Crystal, Symmetry, Case, Theory, Remark, Result, lab value
Ba2GeSiN4, I-4, -, HSE06, -, volume per atom 15.0 Å3/atom, -
SeS2, C2, +1% uniaxial strain along [010], rev-vdW-DF2, doubtful: it relaxed to a cell whose proportions differ from the given one's by over 8%, strain energy per atom 0.073 meV/atom; uniaxial normal stress (compression negative) 0.115 GPa, -
Hf2TiSnS4Se4, C2/m, -, r²SCAN+D3(BJ), -, volume per atom 23.1 Å3/atom, -
SrCu2Al9, P6/mmm, -, HSE06, without LO-TO splitting, highest optical phonon frequency at Γ 424 cm⁻¹, -
YPt2Al, R-3m, -, r2SCAN, -, volumetric mass density 11.02 g/cc; mean distance to the closest neighbouring atom 2.686 Å; length of lattice vector a 4.328 Å; c lattice constant 14.10 Å; mean bond length between the Pt site and its 10 nearest neighbours 2.826 Å, -
L12-ordered Fe3Pt, -, -, HSE06, -, N(E) within ~0.4 eV of E_F 0.632 states/eV per atom; near-E_F spin polarization -73.61 %; highest spin magnetic moment among all atomic sites 3.315 μB, "ordered moment 2.7 μB (ordered fcc, for Fe)"
Sr2GeSe3, P-3m1, -, PBEsol, -, modulus of rigidity (Hill average) 30.75 GPa; isotropic Young's modulus in the Voigt–Reuss–Hill (VRH) scheme 76.83 GPa; elastic constant C11 88.20 GPa; elastic constant C12 24.58 GPa; elastic constant C13 38.25 GPa, -
LaNi2Ga, R-3m, keeping the LaNi2Si lattice, PBEsol, "doubtful: the average over energy may be far from the value at the Fermi level itself, and can even change the other way", N(E) within ~0.2 eV of E_F 0.717 states/eV per atom, -
InAlPAs, R3m, -0.5% biaxial strain in the (0001) plane, PBEsol, -, "theoretical direct gap E_g,dir 1.188 eV", -
LiFeI4, I-4, -, r2SCAN, not the ground state, hole conductivity effective mass (directional harmonic mean) 0.895 mₑ; highest spin magnetic moment among all atomic sites 3.789 μB, -
cubic perovskite BaNbO3, Pm-3m, at 10 GPa, PBEsol, -, volume per atom 12.9 Å3/atom, BaNbO3 (Pm-3m) at ambient pressure: volume 13.18 Å³/atom (diffraction)
litharge (plumbous oxide), -, -, LDA, -, volume per atom 19.0 Å3/atom, "volume 19.65 Å³/atom (30 K, diffraction)"
La2Fe2Al2C, C2/m, -, MS-PBEl, -, formation energy per atom -0.22 eV per atom, -
Sc3CoPt2, P4/mmm, -, HISS, -, theoretical energy band gap 0.00 eV, -
RhPtAl2, Cmmm, -, PBEsol, without LO-TO splitting, highest optical phonon frequency at Γ 339 cm⁻¹, -
AlB3AsSb3, Pmm2, -, LDA, -, volume per atom 18.6 Å3/atom, -
WTiSi2, P4mm, -, PBEsol, -, elastic constant C13 136.3 GPa; elastic constant C33 400.0 GPa; elastic constant C44 125.1 GPa; directionally averaged bare plasma frequency 5.244 eV; in-plane Drude plasma frequency 5.824 eV; intraband plasma energy for polarisation parallel to the c axis 3.829 eV, -
ordered In0.5Sc0.5BN2, I-42m, -, MACE-MPA-0 (machine-learned potential), -, formation energy per atom -0.43 eV per atom, -
Fe4Ga3Ge, P4/mmm, -, PBEsol, -, volumetric mass density 9.062 g/cc; mean distance to the closest neighbouring atom 2.457 Å; length of lattice vector a 2.848 Å; c lattice constant 11.42 Å; mean first-shell distance at the Fe site 2.569 Å, -
Ag3TaSe2Te2, Cmm2, -, HSE06, -, electron effective mass m* 0.98 mₑ, -
Rh2CuSi, Fm-3m, -, r²SCAN-L, -, formation energy per atom -0.47 eV per atom, -
Sc4AgZn, P4/mmm, -, MACE-MPA-0 (machine-learned potential), -, formation energy per atom -0.19 eV per atom, -
AgCoS2, C2/m, -, r2SCAN, -, mean bond length between the Ag site and its 2 nearest neighbours 2.385 Å, -
ZrO2, Pca21, -1% biaxial strain in the (010) plane, PET-OMat-S (machine-learned potential), -, strain energy per atom 2.615 meV/atom; mean in-plane stress (negative in compression) -3.655 GPa, -